First-principles data

With r²SCAN, we obtain for monoclinic Cr3HfN2Zn2 (space group Cm, no. 8) a density of electronic states g(E) within roughly 0.4 eV on either side of the Fermi level of 0.440 states/eV per atom, a spin polarization P close to the Fermi level of 0.03 %, a maximum site-projected spin moment of 2.418 Bohr magnetons and an enthalpy of mixing ΔH_mix from the P63/mmc end members Cr2ZnN and Hf2ZnN of -104.5 meV/atom.
Calculations on tetragonal Ni2Si3V (space group P-4m2, no. 115) with PBEsol (remark: doubtful: the average over energy may be far from the value at the Fermi level itself, and can even change the other way) yield a density of electronic states g(E) within roughly 0.4 eV on either side of the Fermi level of 0.657 states/eV per atom.
Calculations on neutral Mo on the Sc site (MoSc) in rhombohedral Al3MoSc2 (space group R-3m, no. 166) (24 atoms per supercell) with TPSS yield a density of electronic states g(E) within roughly 0.4 eV on either side of the Fermi level of 0.727 states/eV per atom.
Calculations on CGaV2 MAX phase with r2SCAN+rVV10 yield a density of electronic states g(E) within roughly 0.4 eV on either side of the Fermi level of 0.553 states/eV per atom.
Calculations on orthorhombic C3OTi4 (space group Cmmm, no. 65) with r2SCAN+D3(BJ)-ATM yield a density of electronic states g(E) within roughly 0.4 eV on either side of the Fermi level of 0.307 states/eV per atom.
Calculations on a neutral Se monovacancy (VSe) in rhombohedral CS4Se3Y8 (space group R-3m, no. 166) (32 atoms per supercell) with PBEsol yield a density of electronic states g(E) within roughly 0.4 eV on either side of the Fermi level of 0.356 states/eV per atom.
With r²SCAN, we obtain for Ga-site Li (LiGa) in tetragonal GaTiZnZr (space group I-4m2, no. 119) (12.5% Li-doped) a density of electronic states g(E) within roughly 0.4 eV on either side of the Fermi level of 0.736 states/eV per atom.
Calculations on a neutral Ge-on-V antisite (site 1 of 5) in V12RuGe3 (space group Pmmm) (32-atom cell) with r²SCAN yield a density of electronic states g(E) within roughly 0.4 eV on either side of the Fermi level of 0.871 states/eV per atom.
With HSE12s+SOC, we obtain for tetragonal BMoW (space group P4/mbm, no. 127) a density of electronic states g(E) within roughly 0.4 eV on either side of the Fermi level of 0.441 states/eV per atom.
With PBEsol, we obtain for Zr substituting for Ti (next to 8 Ti and 4 Zn) in Ti4AuZn (space group P4/mmm) (1 in 16) a density of electronic states g(E) within roughly 0.4 eV on either side of the Fermi level of 0.773 states/eV per atom.
With r2SCAN+SOC, we obtain for Ta-site vanadium in tetragonal Sn4TaTi (space group I4/mcm, no. 140) (1 out of 4) a density of electronic states g(E) within roughly 0.4 eV on either side of the Fermi level of 0.591 states/eV per atom.
Calculations on hexagonal CoPd (space group P-6m2, no. 187) with MS1 yield a density of electronic states g(E) within roughly 0.4 eV on either side of the Fermi level of 0.692 states/eV per atom, a spin polarization P close to the Fermi level of -46.28 % and a maximum site-projected spin moment of 2.189 Bohr magnetons. Experimentally, Co0.5Pd0.5 (alloy, Fm-3m) has an ordered moment of 1.97 μB (for Co, magnetic diffuse neutron scattering).
With PBEsol, we obtain for a neutral Al monovacancy (VAl) in Heusler AlHfNi2 (32 atoms per supercell) a density of electronic states g(E) within roughly 0.4 eV on either side of the Fermi level of 0.656 states/eV per atom.
Calculations on Ti-site Ag (AgTi) in monoclinic Pd3Ti2 (space group C2/m, no. 12) (1 out of 12) with r²SCAN yield a density of electronic states g(E) within roughly 0.4 eV on either side of the Fermi level of 0.706 states/eV per atom.
Calculations on orthorhombic Mg14SnY (space group Amm2, no. 38) with r2SCAN+D3(BJ)-ATM yield a density of electronic states g(E) within roughly 0.4 eV on either side of the Fermi level of 0.438 states/eV per atom.
With LDA, we obtain for cubic Au4SbSr (space group F-43m, no. 216) a density of electronic states g(E) within roughly 0.4 eV on either side of the Fermi level of 0.338 states/eV per atom.
With BEEF-vdW, we obtain for Hf4Zr4C4N (space group C2/m) (remark: doubtful: the average over energy may be far from the value at the Fermi level itself, and can even change the other way) a density of electronic states g(E) within roughly 0.4 eV on either side of the Fermi level of 0.374 states/eV per atom.
With MN15-L, we obtain for trigonal Ag4CoCu3 (space group P3m1, no. 156) a density of electronic states g(E) within roughly 0.4 eV on either side of the Fermi level of 0.391 states/eV per atom, a spin polarization P close to the Fermi level of -33.33 % and a maximum site-projected spin moment of 2.169 Bohr magnetons.
With r²SCAN, we obtain for a neutral Ba monovacancy (VBa) (8-fold site) in tetragonal Ba2O5Ti2 (space group P4/mmm, no. 123) (36 atoms per supercell) a density of electronic states g(E) within roughly 0.4 eV on either side of the Fermi level of 0.382 states/eV per atom.
With HSE12s, we obtain for a neutral Zr vacancy (site 2 of 4) in HfZr5N3 (space group Cmmm) (36-atom cell) a density of electronic states g(E) within roughly 0.4 eV on either side of the Fermi level of 0.450 states/eV per atom.
Calculations on orthorhombic Au2TiZn2 (space group Cmcm, no. 63) with MS0 yield a density of electronic states g(E) within roughly 0.4 eV on either side of the Fermi level of 0.420 states/eV per atom.
Calculations on a neutral Fe monovacancy (VFe) (next to 8 Fe) in cubic Fe3Ir (space group Fm-3m, no. 225) (32 atoms per supercell) with PBEsol yield a density of electronic states g(E) within roughly 0.4 eV on either side of the Fermi level of 0.919 states/eV per atom, a spin polarization P close to the Fermi level of 0.48 %, a net spin magnetisation per cell of 67.17 Bohr magnetons and a maximum site-projected spin moment of 2.780 Bohr magnetons.
With PBEsol, we obtain for neutral Ge on the Si site (GeSi) in tetragonal ordered Hf2Ge0.5Si0.5 (space group I422, no. 97) (24 atoms per supercell) a density of electronic states g(E) within roughly 0.4 eV on either side of the Fermi level of 0.454 states/eV per atom.
With HISS, we obtain for Au-site Ag (AgAu) in orthorhombic AuLi2Sn2 (space group Fddd, no. 70) (1 out of 6) a density of electronic states g(E) within roughly 0.4 eV on either side of the Fermi level of 0.203 states/eV per atom.